CoZnO3 (space group R-3), +1% uniaxial strain along [0001]; DFT-PBEsol; net spin moment 0.20 μB per atom
TiCrCl6, two-dimensional structure; PBE+D2; E_vac − E_VBM 5.22 eV
Co4Fe2InGe (space group P4/nmm); PET-OMat-S (machine-learned potential); bulk modulus K 169 GPa
SnCSi2O8 (space group C2); DFT-r2SCAN (remark: doubtful); hole effective mass (harmonic mean over directions) 3.402 m0
rock-salt TiN (space group Fm-3m), -3% uniaxial strain along [001]; DFT-PBE; cell volume per atom 9.4 Å³/atom; vs expt.: unstrained TiN (Fm-3m): volume = 9.49 Å³/atom (diffraction)
Na2CO3 (space group P63/mmc); DFT-PBE (remark: doubtful); hole effective mass (harmonic mean over directions) 2.136 m0
TiBiFe2O6 (space group R3), +3% biaxial strain in the (0001) plane, other dimensions held; DFT-PBEsol (remark: doubtful); strain-induced change in total energy 22.75 meV per atom
Rb3PtVO4 (space group Cmcm); DFT-r2SCAN; maximum local spin moment 1.690 μB
ordered Sc0.5Al0.5N (space group P3m1), at 8 GPa; DFT-PBE; cell volume per atom 12.0 Å³/atom
CoPtNi (space group Imm2), +0.75% uniaxial strain along [100]; CHGNet 0.3.0 (machine-learned potential); cell volume per atom 12.6 Å³/atom
NbPtSe4 (space group P2/m); DFT-PBE (remark: doubtful: it includes the strain energy of another functional's geometry); ΔEf -0.45 eV atom⁻¹
orthorhombic ZnSiN2, +1.5% uniaxial strain along [100]; PBE+D3; theoretical min. direct gap 3.671 eV
RuCoNiSi6 (space group P3m1), +3% biaxial strain in the (0001) plane; DFT-PBEsol; electronic density of states near the Fermi level (within about 0.2 eV) 0.375 states/eV per atom; strain-induced change in total energy 20.67 meV per atom; mean in-plane stress σ∥ (positive = tensile) 7.459 GPa
TiWO5 (space group Pmn21), +2.25% shear strain between [010] and [100]; DFT-r2SCAN; theoretical band gap 1.19 eV
W2IrPt (space group Pmm2); DFT-PBE; cell volume per atom 15.3 Å³/atom
B1 ZnO; PBE+D3(BJ); theoretical min. direct gap 2.223 eV; vs expt.: ZnO (wurtzite, P63mc): band gap = 3.2 eV